{"compound": "monoclinic CdTlFBr2", "space_group": "P2_1/m, #11", "system": "under biaxial strain of +1% in the (001) plane", "method": "vdW-DF-cx", "calculated electronic band gap [eV]": 3.1}
{"compound": "CoMn2Ni", "space_group": "P4/mmm", "system": "on the lattice of CoPt2Ni", "method": "DFT-r2SCAN", "calculated electronic band gap [eV]": 0.0}
{"compound": "tetragonal TlO", "space_group": "I4/mmm, #139", "system": "at the lattice parameters of InO", "method": "DFT (LDA)", "calculated electronic band gap [eV]": 0.0}
{"compound": "ScNbO4", "space_group": "C2/m", "method": "DFT-HSE06", "calculated electronic band gap [eV]": 4.8, "measured": "ScNbO4 (monoclinic wolframite-type, P2/c): band gap = 4.8 eV (powder, UV-vis diffuse reflectance)"}